{"compound": "MnCo₇", "space_group": "Fm-3m", "system": "+2% biaxial strain in the (001) plane", "method": "GGA-PBEsol", "volume per atom [A^3/atom]": 10.6}
{"compound": "Sr₃Cu₂Zn₂Sb₄", "space_group": "P-3m1", "method": "SOGGA", "volume per atom [A^3/atom]": 25.5}
{"compound": "MgVO3", "space_group": "Cmcm", "method": "MACE-MPA-0 (machine-learned potential)", "volume per atom [A^3/atom]": 14.6, "expt.": "MgVO3 (Cmmm): volume 13.88 Å³/atom (diffraction)"}
{"compound": "ScPt₅Sb", "space_group": "P4/mmm", "system": "+3.6% uniaxial strain along [100]", "method": "HISS+SOC", "volume per atom [A^3/atom]": 17.2}
{"compound": "Cu₆Ge", "space_group": "R-3m", "system": "at 6 GPa", "method": "GFN1-xTB (tight binding)", "volume per atom [A^3/atom]": 13.5}
{"compound": "Pd₇Sn₃", "space_group": "C2/m", "method": "GGA-PBEsol", "volume per atom [A^3/atom]": 16.1}
{"compound": "Ti₃Si₄C₇", "space_group": "R3m", "method": "GGA-PBEsol", "volume per atom [A^3/atom]": 11.4}
{"compound": "Ta₆TiV₃Ag₂", "space_group": "I4mm", "method": "r²SCAN", "volume per atom [A^3/atom]": 16.6}
{"compound": "Nb5Se2", "space_group": "I4/mmm", "method": "GFN1-xTB (tight binding)", "remark": "doubtful: it relaxed to a cell whose proportions differ from the given one's by over 8%", "volume per atom [A^3/atom]": 17.5}
{"compound": "SrTaBr₇", "space_group": "P2₁/m", "method": "HSE", "volume per atom [A^3/atom]": 42.4}
{"compound": "NbMoTe₄", "space_group": "P-3m1", "system": "+2% biaxial strain in the (0001) plane", "method": "rev-vdW-DF2", "volume per atom [A^3/atom]": 26.7}
{"compound": "Sr2Au6In", "space_group": "Fm-3m", "system": "at 2 GPa", "method": "r²SCAN", "volume per atom [A^3/atom]": 23.3}
{"compound": "VMnCoPt", "space_group": "Pmmm", "method": "LDA", "volume per atom [A^3/atom]": 11.7}
{"compound": "MgZnAsH", "space_group": "R-3m", "method": "MACE-MPA-0 (machine-learned potential)", "volume per atom [A^3/atom]": 15.8}
{"compound": "B2 TaRu", "system": "at 1.5 GPa", "method": "LDA", "volume per atom [A^3/atom]": 15.1, "expt.": "TaRu (Pm-3m) at ambient pressure: volume 16.19 Å³/atom (diffraction)"}
{"compound": "Ta₅WCo₄", "space_group": "P4/mmm", "system": "at 3 GPa", "method": "GGA-PBEsol", "volume per atom [A^3/atom]": 14.2}
{"compound": "Fr2As3", "space_group": "Fmmm", "method": "GGA-PBEsol", "volume per atom [A^3/atom]": 40.4}
{"compound": "spinel TiS₂", "method": "MS-PBEl", "volume per atom [A^3/atom]": 20.3, "expt.": "TiS2 (C2/m): volume 39.12 Å³/atom (diffraction)"}
{"compound": "C₂₂H₁₇N", "space_group": "C2", "system": "at 3 GPa", "method": "PET-OMAD-S+D3(BJ) (machine-learned potential)", "volume per atom [A^3/atom]": 7.9, "expt.": "C22H17N (C2) at ambient pressure: volume 9.67 Å³/atom (133 K, diffraction)"}
{"compound": "Mg₆SeS₂Te₃", "space_group": "P31m", "system": "+1% biaxial strain in the (0001) plane", "method": "GGA-PBEsol", "volume per atom [A^3/atom]": 28.4}
{"compound": "ordered Sc₀.₄In₀.₄Ga₀.₂N", "space_group": "R-3m", "method": "MS0", "volume per atom [A^3/atom]": 11.5}
{"compound": "Ge₄Si₇C", "space_group": "Pm", "method": "GFN1-xTB (tight binding)", "volume per atom [A^3/atom]": 20.7}
{"compound": "Ni₆RhCo", "space_group": "P4/mmm", "method": "GGA-PBEsol", "volume per atom [A^3/atom]": 10.9}
{"compound": "CTe₂", "space_group": "Pbcn", "system": "at 0.5 GPa", "method": "PET-MAD-S 1.6+D3(BJ) (machine-learned potential)", "remark": "doubtful: it relaxed to a cell whose proportions differ from the given one's by over 8%", "volume per atom [A^3/atom]": 30.1}